Calculated properties

Compound & Space group & System & Method & Result & measured \\
\hline
CdBeSe2 & I-42d & temperature: 300 & r²SCAN & c-axis κ_lat at 300 K from first-principles Boltzmann transport (r²SCAN) 6.28 W/m-K; lattice thermal conductivity enhancement on isotopic purification at 300 K (r2SCAN) 2.8 % & - \\
Cu2ZnSiSe2S2 & Pc & temperature: 300 & r²SCAN & c-axis κ_lat at 300 K from first-principles Boltzmann transport (r²SCAN) 4.52 W/m-K & - \\
aluminum orthovanadate (AlVO4) & P3121 & temperature: 300 & r²SCAN & c-axis κ_lat at 300 K from first-principles Boltzmann transport (r²SCAN) 2.65 W/m-K & - \\
InB3O6 & Ibam & temperature: 300 & r²SCAN & c-axis κ_lat at 300 K from first-principles Boltzmann transport (r²SCAN) 6.32 W/m-K & - \\
ordered Mg0.8Hg0.2S & Cmc21 & temperature: 300 & r²SCAN & c-axis κ_lat at 300 K from first-principles Boltzmann transport (r²SCAN) 5.19 W/m-K & - \\
MgInGaTe4 & I-4 & temperature: 300 & r²SCAN & c-axis κ_lat at 300 K from first-principles Boltzmann transport (r²SCAN) 4.59 W/m-K & - \\
Na5YO4 & Pbca & temperature: 300 & r²SCAN & c-axis κ_lat at 300 K from first-principles Boltzmann transport (r²SCAN) 2.46 W/m-K & - \\
chalcopyrite zinc silicon nitride & - & temperature: 300 & r²SCAN & c-axis κ_lat at 300 K from first-principles Boltzmann transport (r²SCAN) 57.87 W/m-K; lattice thermal conductivity enhancement on isotopic purification at 300 K (r2SCAN) 4.7 % & - \\
CdBr & R-3m & temperature: 300 & r²SCAN+rVV10 & c-axis κ_lat at 300 K from first-principles Boltzmann transport (r²SCAN) 0.65 W/m-K & - \\
Ge3P4 & I-42m & temperature: 300 & r²SCAN & c-axis κ_lat at 300 K from first-principles Boltzmann transport (r²SCAN) 21.99 W/m-K & - \\
Cu2SiS3 & Cmc21 & temperature: 300, grain: 30 & r²SCAN+rVV10 & c-axis κ_lat at 300 K from first-principles Boltzmann transport (r²SCAN) 6.93 W/m-K & thermal conductivity 2.3 W/(m K) (high-temperature allotrope, polycrystal, 298 K) \\
MgCdO2 & Pna21 & temperature: 300 & r²SCAN & c-axis κ_lat at 300 K from first-principles Boltzmann transport (r²SCAN) 12.38 W/m-K & - \\
ordered Ga0.5Al0.5N & Pna21 & temperature: 300 & r²SCAN & c-axis κ_lat at 300 K from first-principles Boltzmann transport (r²SCAN) 111.89 W/m-K & - \\
Sr2La2O5 & Cmce & - & r²SCAN & c-axis κ_lat at 300 K from first-principles Boltzmann transport (r²SCAN) 2.30 W/m-K & - \\
ordered CdSe0.5S0.5 & Pna21 & temperature: 300 & r²SCAN & c-axis κ_lat at 300 K from first-principles Boltzmann transport (r²SCAN) 7.34 W/m-K & - \\
chalcopyrite zinc tin diarsenide & - & temperature: 300 & r²SCAN & c-axis κ_lat at 300 K from first-principles Boltzmann transport (r²SCAN) 18.06 W/m-K & thermal conductivity 15 W/(m K) (chalcopyrite, 300 K) \\
AgMg2InS4 & Pmn21 & temperature: 300 & r²SCAN & c-axis κ_lat at 300 K from first-principles Boltzmann transport (r²SCAN) 2.56 W/m-K & - \\
MgBe2Te3 & Cmc21 & temperature: 300 & r²SCAN+rVV10 & c-axis κ_lat at 300 K from first-principles Boltzmann transport (r²SCAN) 18.48 W/m-K & - \\
MgZnTe2 & I-42d & temperature: 300 & r²SCAN+rVV10 & c-axis κ_lat at 300 K from first-principles Boltzmann transport (r²SCAN) 11.84 W/m-K & - \\
Cu2ZnO4 & I41/amd & temperature: 300 & r²SCAN & c-axis κ_lat at 300 K from first-principles Boltzmann transport (r²SCAN) 7.01 W/m-K & - \\
Zn3In2Te6 & C2 & temperature: 300 & r²SCAN & c-axis κ_lat at 300 K from first-principles Boltzmann transport (r²SCAN) 3.96 W/m-K & - \\
AlSiCN & Pmc21 & temperature: 300, grain: 20 & r²SCAN & c-axis κ_lat at 300 K from first-principles Boltzmann transport (r²SCAN) 198.04 W/m-K & - \\
Cu2ZnSiTe2Se2 & C2 & temperature: 300 & r²SCAN & c-axis κ_lat at 300 K from first-principles Boltzmann transport (r²SCAN) 3.76 W/m-K & - \\
Zn2SiSe4 & I-42m & temperature: 300, grain: 20 & r²SCAN+rVV10 & c-axis κ_lat at 300 K from first-principles Boltzmann transport (r²SCAN) 10.01 W/m-K & - \\
ordered Mg0.25Zn0.75S & I-42m & temperature: 300 & r²SCAN+rVV10 & c-axis κ_lat at 300 K from first-principles Boltzmann transport (r²SCAN) 19.59 W/m-K & - \\
MgZn2Se3 & Cmc21 & temperature: 300 & r²SCAN & c-axis κ_lat at 300 K from first-principles Boltzmann transport (r²SCAN) 12.73 W/m-K & MgZn2Se3 (alloy, P63mc): thermal conductivity 2.287 W/(m K) (295 K, photopyroelectric calorimetry) \\
Na6Hf2O7 & C2/c & temperature: 300 & r²SCAN & c-axis κ_lat at 300 K from first-principles Boltzmann transport (r²SCAN) 2.84 W/m-K & - \\
tristrontium aluminate (Sr3Al2O6) & C2/c & temperature: 300 & r²SCAN & c-axis κ_lat at 300 K from first-principles Boltzmann transport (r²SCAN) 2.90 W/m-K & - \\
Ag2CdGeS4 & Pmn21 & temperature: 300 & r²SCAN & c-axis κ_lat at 300 K from first-principles Boltzmann transport (r²SCAN) 0.77 W/m-K & - \\
HgGa4As4S & I-4 & temperature: 300, grain: 20 & r²SCAN+rVV10 & c-axis κ_lat at 300 K from first-principles Boltzmann transport (r²SCAN) 4.28 W/m-K & - \\
CdAsP & Pna21 & temperature: 300 & r²SCAN & c-axis κ_lat at 300 K from first-principles Boltzmann transport (r²SCAN) 7.48 W/m-K & - \\
Zr3SnO8 & P2 & temperature: 300, grain: 20 & r²SCAN & c-axis κ_lat at 300 K from first-principles Boltzmann transport (r²SCAN) 8.09 W/m-K & - \\